DFT results

EAM (force field) run on tetragonal Ni2Pt3Fe5 (P4/mmm), -1.5% isotropic strain within the (100) plane finished: strain energy Es = 3.569 meV atom⁻¹, average in-plane normal stress (+ tensile, − compressive) = -3.095 GPa
PBEsol run on rhombohedral Sc2O3 (R-3c) finished: mean atomic volume = 11.6 Å³ per atom [measured: Sc2O3 (Ia-3): volume 11.89 Å³/atom (296 K, diffraction)]
r2SCAN run on monoclinic CoRb3O3 (P21/c) finished: largest on-site spin moment = 2.860 μ_B
PBEsol run on Al5P3As2 (R3m), on the lattice of Ga5P3As2 finished: effective mass of electrons = 0.32 m_e
r2SCAN run on orthorhombic HfTa6C7 (Immm) finished: mass density = 14.19 g cm⁻³, average distance from each atom to its closest neighbor = 2.233 angstrom, lattice parameter along the a axis = 3.170 angstrom, cell parameter along the b axis = 4.488 angstrom, lattice constant c = 22.18 angstrom, avg. NN distance at the Hf site (6 neighbors) = 2.265 angstrom
rVV10 run on orthorhombic Ru2Cl3Br3 (Amm2) finished: longest Ru–neighbour distance in the first coordination sphere = 2.521 angstrom
PBEsol run on orthorhombic AlGaPAs (Pmm2), uniaxial strain ε = -1.6% along [010] (remark: without LO-TO splitting) finished: highest Γ-point phonon frequency = 428 cm^-1
PBEsol run on InGaN2 (Cm) finished: mean atomic volume = 13.3 Å³ per atom
PBEsol run on Zr2HgN2 (P4mm) finished: formation energy from the elements = -1.13 eV atom⁻¹
PBEsol run on cubic AuLi2Sb (F-43m) finished: mean atomic volume = 17.2 Å³ per atom [measured: volume 16.71 Å³/atom (diffraction)]
GFN1-xTB (tight binding) run on monoclinic GeSi9 (Cm), 1.5 GPa (remark: doubtful) finished: effective mass of electrons = 0.36 m_e
PBE+D3(BJ) run on In3GaSe3S (P3m1) finished: effective mass of electrons = 0.09 m_e
PBEsol run on delta-HfN, -0.5% isotropic strain within the (001) plane finished: lowest zone-centre optic mode frequency (negative when imaginary) = 506.0 cm^-1
PBEsol run on trigonal CaMg2AsBi (P3m1) (remark: doubtful) finished: average ε∞ = 12.02
PBE run on ZnPb3 (P63/mmc) finished: mass density = 9.973 g cm⁻³, average distance from each atom to its closest neighbor = 3.367 angstrom, lattice parameter along the a axis = 6.832 angstrom, lattice constant c = 5.660 angstrom, shortest interatomic distance involving Pb = 3.350 angstrom
r2SCAN+rVV10 run on simple cubic Sb finished: density of states within about 0.2 eV of the Fermi energy = 0.448 states/eV per atom, mean magnitude of the group velocity on the Fermi surface = 16.50 10⁵ m/s
HSE06@PBE run on rhombohedral GaY3Li4Se8 (R3m) finished: calculated smallest direct gap = 1.505 eV
PET-MAD-S 1.6 (machine-learned potential) run on monoclinic SnMgGe2N4 (Cm) finished: lowest zone-centre optic mode frequency (negative when imaginary) = -100.9 cm^-1
EAM (force field) run on C15 Mo2Zr, +1.6% [110] uniaxial strain, lateral dimensions fixed finished: strain energy Es = 4.907 meV atom⁻¹, σ (uniaxial, tension positive) = 5.377 GPa
PBE+U run on RbGaMnO4 (Imm2) finished: total magnetic moment per atom = 0.43 μ_B/atom
PBE0@PBE run on zinc-blende GaN (F-43m), uniaxial strain ε = +2.25% along [001] finished: calculated electronic band gap = 3.28 eV [measured: unstrained GaN (zincblende, F-43m): band gap 3.3 eV (0 K, direct)]
PET-OMat-S (machine-learned potential) run on hexagonal Ti2Hf3Ge3 (P63/mcm) finished: VRH shear modulus G = 76.87 GPa, E_Hill = 193.0 GPa, second-order elastic constant C11 = 250.8 GPa, second-order elastic constant C12 = 118.6 GPa, second-order elastic constant C13 = 48.64 GPa, second-order elastic constant C33 = 255.4 GPa
PBEsol run on cubic TiPbO3, starting symmetry: Pmmm finished: total energy with respect to the Pm-3m structure = 0.01 meV atom⁻¹
r2SCAN run on hexagonal Mn5Si3 (P63/mcm), +2% [11-20] uniaxial strain, lateral dimensions fixed finished: calculated electronic band gap = 0.00 eV [measured: unstrained Mn5Si3 (P63/mcm): band gap 0 eV (metallic, no gap)]